Calculated properties

Crystal  Symmetry  Case  Method  Remark  Result  experiment
TaSnS₂Se₂  P3m1, no. 156  -  optB88-vdW  -  near-Fermi-level density of states (DOS, window half-width ≈ 0.2 eV) 0.394 states/eV per atom  -
KCaCO3F  P-6m2  -  HSE06@PBE  -  calculated minimum direct energy gap 6.234 eV  -
TaVSe5  I4mm  -  PBEsol  -  near-Fermi-level density of states (DOS, window half-width ≈ 0.2 eV) 0.660 states/eV per atom; degree of spin polarisation around E_F 4.46 %  -
InGaAlP₃  Cm, no. 8  +1.6% biaxial strain in the (100) plane  r2SCAN  -  maximum first-shell bond length around phosphorus 2.567 angstrom; out-of-plane strain normal to (100) -0.891 %  -
W₅Mo₂  C2/m, no. 12  -  MACE-MPA-0 (machine-learned potential)  -  volume per atom 15.9 Å³ per atom  -
Mo₄GaSe₈  F4̄3m, no. 216  +1.6% biaxial strain in the (001) plane  PBEsol  doubtful: the smearing may have much effect on the result  magnetic moment 0.06 μB/atom  -
GeSi₉  R3m, no. 160  -1% uniaxial strain along [1-100]  SevenNet-0 (machine-learned potential)  -  volume per atom 20.6 Å³ per atom  -
cuprite dicopper oxide  -  +1.5% uniaxial strain along [111]  PET-MAD-S 1.6 (machine-learned potential)  -  volume per atom 12.7 Å³ per atom  unstrained Cu2O (Pn-3m): volume = 12.96 Å³/atom (diffraction)
TlPbBr₃  Pm3̄m, no. 221  -  SevenNet-l3i5 (machine-learned potential)  without LO-TO splitting  maximum zone-center phonon frequency (no LO-TO splitting) 92 cm-1  -
Pd2Au3Ag  C2/m  +0.5% biaxial strain in the (001) plane  EAM (force field)  -  volume per atom 16.2 Å³ per atom  -
GaAl3N4  P-43m  -1% biaxial strain in the (001) plane  MACE-MPA-0 (machine-learned potential)  -  volume per atom 10.8 Å³ per atom  -
Al₃PAs₂  Cmc2₁, no. 36  +3% uniaxial strain along [010], other dimensions held  GFN1-xTB (tight binding)  -  E(ε) − E(0) 6.604 meV atom⁻¹; uniaxial tensile stress (negative in compression) 3.205 GPa  -